Calculated properties

LDA gives tetragonal Pb4CdS3Se2 [#107] (remark: doubtful: it includes the strain energy of another functional's geometry) a formation enthalpy of -0.5 eV atom⁻¹. In the lab, Cs2Sb (Pnma) shows a = 15.985, b = 6.319, c = 10.995 Å (diffraction, on the paper's own axes). r2SCAN gives Cs2Sb [Pnma] a lattice constant a of 16.35 Å, a b-axis length of 6.458 Å and a unit-cell parameter c of 11.23 Å. PBEsol gives a neutral Mo-on-Nb antisite (MoNb) (site 1 of 2) in tetragonal TaNb2MoCo12 [#107] (32 atoms per supercell) a mean density of states in a window of roughly ±0.4 eV centred on EF of 0.961 states/eV per atom. HSE06 gives Ge substituting for P (GeP) in monoclinic CsTaP2O8 [#12] (substitution level 1/6) a calculated widest DOS gap near the Fermi level EF of 2.911 eV, a calculated E_LUMO − E_HOMO of 2.240 eV, a M_tot per cell of 1 Bohr magnetons and a maximum atom-resolved spin moment of 0.801 Bohr magnetons. optPBE-vdW predicts that the (100) surface of Pd8SbTe2 [C2/m] (21.4 Å film) has a mean density of states in a window of roughly ±0.2 eV centred on EF of 0.452 states/eV per atom. r2SCAN predicts that the hexagonal Sc4GaC2Bi (11-20) surface [#187] (5.0 Å thick film) has a calculated band-gap energy of 0.0 eV. LDA gives a neutral Y interstitial (Y(i)) in orthorhombic Y2ZnAl [#38] (24-atom cell, μi = μi(pure element)) (remark: doubtful: it includes the strain energy of another functional's geometry) an E_form of 1.0 eV. PBEsol gives Au substituting for Ni (next to 2 Co, 3 Ni and 6 Si) in Co3Ni3Si4 [Pmm2] (1 in 12) a substitutional energy of 0.9 eV. PET-MAD-S 1.6 (machine-learned potential) predicts that Y2Au2Zn2Hg [C2/m] has a V/N of 21 Å3/atom. HISS predicts that a neutral Ni-on-Cu antisite (NiCu) in rhombohedral Ti2Ni3Cu3 [#155] (32 atoms per supercell) has a mean density of states in a window of roughly ±0.4 eV centred on EF of 0.336 states/eV per atom. PBEsol gives orthorhombic Ag7Sn [#71] a mean density of states in a window of roughly ±0.4 eV centred on EF of 0.259 states/eV per atom. In experiments on Y2S3 (P21/m), the formation enthalpy is -1180 kJ/mol (298 K). r2SCAN+D3(BJ)-ATM predicts that orthorhombic Y2S3 [#62] has a formation enthalpy of -2.5 eV atom⁻¹.